With PBEsol, we obtain for Co4N (Pm-3m) (+1% uniaxial strain along [111]) (remark: without LO-TO splitting) a highest optical phonon frequency at Γ of 649 cm^-1.
With HSEsol, we obtain for ReNiB₂ (Amm2, #38) (remark: without LO-TO splitting) a highest optical phonon frequency at Γ of 714 cm^-1.
Calculations on Lu₁₀CuAu (I4/mmm, #139) with PET-OMat-S (machine-learned potential) (remark: without LO-TO splitting) yield a highest optical phonon frequency at Γ of 105 cm^-1.
With HSE06, we obtain for Ge₃Si (Pmma, #51) (remark: without LO-TO splitting) a highest optical phonon frequency at Γ of 409 cm^-1.
Calculations on uzonite (As₄S₅) with HSE06+D3(BJ) (remark: without LO-TO splitting) yield a highest optical phonon frequency at Γ of 401 cm^-1.
Calculations on FePt₂Ni (P4/mmm, #123) (-2.25% uniaxial strain along [001], other dimensions held) with HSEsol (remark: without LO-TO splitting) yield a highest optical phonon frequency at Γ of 262 cm^-1.
Calculations on MgHg₃SeTe₃ (R3m, #160) (-0.8% biaxial strain in the (0001) plane) with PET-OMat-S (machine-learned potential) (remark: without LO-TO splitting) yield a highest optical phonon frequency at Γ of 250 cm^-1.
Calculations on NaLi₂BiBr₆ (R-3, #148) (+0.75% biaxial strain in the (0001) plane) with PBEsol (remark: without LO-TO splitting) yield a highest optical phonon frequency at Γ of 257 cm^-1.
Calculations on In₅AlP₄As₂ (P3m1, #156) (+2.4% biaxial strain in the (0001) plane) with PET-MAD-S 1.6 (machine-learned potential) (remark: without LO-TO splitting) yield a highest optical phonon frequency at Γ of 416 cm^-1.
Calculations on CsIn4I5 (I4/m) with SevenNet-l3i5 (machine-learned potential) (remark: without LO-TO splitting) yield a highest optical phonon frequency at Γ of 100 cm^-1.
Calculations on NiAg₂In (I4/mmm, #139) (on the lattice of AuAg2In) with PBEsol (remark: without LO-TO splitting) yield a highest optical phonon frequency at Γ of 138 cm^-1.
Calculations on BiSbTe₅ (Cm, #8) (-3% uniaxial strain along [010], other dimensions held) with r2SCAN+D3(BJ) (remark: without LO-TO splitting) yield a highest optical phonon frequency at Γ of 183 cm^-1.
Calculations on LiIrS2 (P-3m1) with r2SCAN (remark: without LO-TO splitting) yield a highest optical phonon frequency at Γ of 344 cm^-1.
With PET-MAD-S 1.6 (machine-learned potential), we obtain for InGa₆Sb₅As₂ (R3m, #160) (remark: without LO-TO splitting) a highest optical phonon frequency at Γ of 255 cm^-1.
Calculations on CoNiAg (Imm2, #44) (on the lattice of CoNiCu) with r2SCAN (remark: without LO-TO splitting) yield a highest optical phonon frequency at Γ of 329 cm^-1.
With r2SCAN, we obtain for CdGdPtGe₂ (I-4m2, #119) (remark: without LO-TO splitting) a highest optical phonon frequency at Γ of 274 cm^-1.
With HSE06, we obtain for KCO3 (R-3c) (remark: without LO-TO splitting) a highest optical phonon frequency at Γ of 1464 cm^-1.
Calculations on TiCuGaAl (Pmmm, #47) (on the lattice of HfCuGaAl) with r2SCAN (remark: without LO-TO splitting) yield a highest optical phonon frequency at Γ of 313 cm^-1.
With PBEsol+D3(BJ), we obtain for SrLi₂SiTe₄ (I-42m, #121) (+2.4% biaxial strain in the (001) plane) (remark: without LO-TO splitting) a highest optical phonon frequency at Γ of 354 cm^-1.
Calculations on Sn2Y2Cu2As3P (Cm) with PET-MAD-S 1.6 (machine-learned potential) (remark: without LO-TO splitting) yield a highest optical phonon frequency at Γ of 260 cm^-1.
Calculations on K₂CuIrH₆ (P-3m1, #164) (-0.5% biaxial strain in the (0001) plane) with HSE06 (remark: without LO-TO splitting) yield a highest optical phonon frequency at Γ of 2009 cm^-1.
Calculations on BaZnGeSi₂ (I-4m2, #119) with PBEsol (remark: without LO-TO splitting) yield a highest optical phonon frequency at Γ of 374 cm^-1.
Calculations on RbRhS2 (P-3m1) with r2SCAN (remark: without LO-TO splitting) yield a highest optical phonon frequency at Γ of 326 cm^-1.
With MACE-MPA-0+D3(BJ) (machine-learned potential), we obtain for chalcopyrite CdGeAs2 (I-42d) (-1.5% uniaxial strain along [110]) (remark: without LO-TO splitting) a highest optical phonon frequency at Γ of 252 cm^-1. In experiments on CdGeAs2 (I-42d), the highest zone-centre phonon is 274 cm⁻¹ (at room temperature, by Raman scattering, on a slice of an ingot).
With r2SCAN, we obtain for Mn2FeCo (Pmm2) (at 4 GPa) (remark: without LO-TO splitting) a highest optical phonon frequency at Γ of 328 cm^-1.
With r2SCAN+D3(BJ), we obtain for HfSe3 (P21/m) (+0.75% shear strain between [100] and [010]) (remark: without LO-TO splitting) a highest optical phonon frequency at Γ of 294 cm^-1. When unstrained HfSe3 (P21/m) is measured, the highest zone-centre phonon is 295 cm⁻¹ (298 K, Ag mode, Raman).
With MACE-MPA-0 (machine-learned potential), we obtain for Sc₂O₂Te (P-3m1, #164) (remark: without LO-TO splitting) a highest optical phonon frequency at Γ of 347 cm^-1.
Calculations on PtPdAgIn (Pmmm, #47) with PBEsol (remark: without LO-TO splitting) yield a highest optical phonon frequency at Γ of 193 cm^-1.
With SevenNet-0 (machine-learned potential), we obtain for YbNi₄Cd (F-43m, #216) (-1% biaxial strain in the (111) plane) (remark: without LO-TO splitting) a highest optical phonon frequency at Γ of 275 cm^-1.
Calculations on Rh₂PdAl (P4/mmm, #123) with r2SCAN (remark: without LO-TO splitting) yield a highest optical phonon frequency at Γ of 268 cm^-1.
With PET-OMAD-S (machine-learned potential), we obtain for BaCaCu (I4mm, #107) (remark: without LO-TO splitting) a highest optical phonon frequency at Γ of 155 cm^-1.
With PET-OMat-S (machine-learned potential), we obtain for AuAlSe₂ (R-3m, #166) (remark: without LO-TO splitting) a highest optical phonon frequency at Γ of 354 cm^-1.